DFT results

PdTe₂ [P3̄m1], uniaxially strained by -3% along [112̄0] / GGA-PBEsol / electron-phonon coupling strength λ 0.496 / mean free path of electrons at room temperature 8.179 nm; vs lab value: unstrained PdTe2 (P-3m1): electron–phonon coupling constant 0.59 (polycrystal, by McMillan's formula, McMillan formula with mu* = 0.13)
fluorite-type CoSi₂ [Fm3̄m], at 20 gigapascals / GGA-PBEsol / electron-phonon coupling strength λ 0.332 / mean free path of electrons at room temperature 13.40 nm
fcc Al, at 20 gigapascals / GGA-PBEsol / electron-phonon coupling strength λ 0.238 / mean free path of electrons at room temperature 45.81 nm; vs lab value: Al (Fm-3m) at ambient pressure: electron–phonon coupling constant 0.38 (by McMillan's formula, inverted McMillan formula from Tc and the Debye temperature)
ordered W₀.₅Mo₀.₅ [P2₁/m], same cell size and shape as TiMo / GGA-PBEsol / electron-phonon coupling strength λ 0.347 / mean free path of electrons at room temperature 14.32 nm
L12 ScGa₃, same cell size and shape as ScAl₃ / GGA-PBEsol / electron-phonon coupling strength λ 0.590 / mean free path of electrons at room temperature 7.872 nm; vs lab value: unstrained ScGa3 (Pm-3m): electron–phonon coupling constant 0.45 (by McMillan's formula, inverted McMillan formula from Tc and the Debye temperature)
B2 YAu [Pm3̄m] / GGA-PBEsol (remark: doubtful) / electron-phonon coupling strength λ 0.650 / mean free path of electrons at room temperature 4.447 nm
bcc Li, at 0.5 gigapascals / r²SCAN / electron-phonon coupling strength λ 0.454 / mean free path of electrons at room temperature 12.68 nm; vs lab value: Li (phase not stated) at ambient pressure: electron–phonon coupling constant 0.45 (point-contact (transport-like) lambda, free-electron model, point-contact spectroscopy)
face-centered cubic Au / r²SCAN / electron-phonon coupling strength λ 0.206 / mean free path of electrons at room temperature 30.67 nm; vs lab value: electron–phonon coupling constant 0.13 (femtosecond pump-probe reflectivity)
gamma-MoC [P-6m2], +1.5% uniaxial strain along [11-20], other dimensions held / GGA-PBEsol / electron-phonon coupling strength λ 0.178 / mean free path of electrons at room temperature 22.03 nm; vs lab value: unstrained MoC (phase not stated): electron–phonon coupling constant 0.67
LiPt₇ [Fm3̄m] / r²SCAN / electron-phonon coupling strength λ 0.491 / mean free path of electrons at room temperature 5.983 nm
rock-salt ScAs [Fm3̄m] / r²SCAN / electron-phonon coupling strength λ 0.099 / mean free path of electrons at room temperature 31.25 nm
L12 Zr₃Al, at 2 gigapascals / GGA-PBEsol / electron-phonon coupling strength λ 0.399 / mean free path of electrons at room temperature 4.995 nm
LaSe [Fm3̄m], same cell size and shape as LaS / r²SCAN / electron-phonon coupling strength λ 0.400 / mean free path of electrons at room temperature 7.654 nm; vs lab value: unstrained LaSe (Fm-3m): electron–phonon coupling constant 0.42 (by McMillan's formula, quoted in Table S2 with specific-heat data)
C15 LaRh₂ [Fd3̄m] / r²SCAN / electron-phonon coupling strength λ 0.308 / mean free path of electrons at room temperature 6.782 nm
B1 LaTe / GGA-PBEsol (remark: doubtful) / electron-phonon coupling strength λ 0.434
CuPd [Pm3̄m], same cell size and shape as BePd / GGA-PBEsol / electron-phonon coupling strength λ 0.101 / mean free path of electrons at room temperature 33.33 nm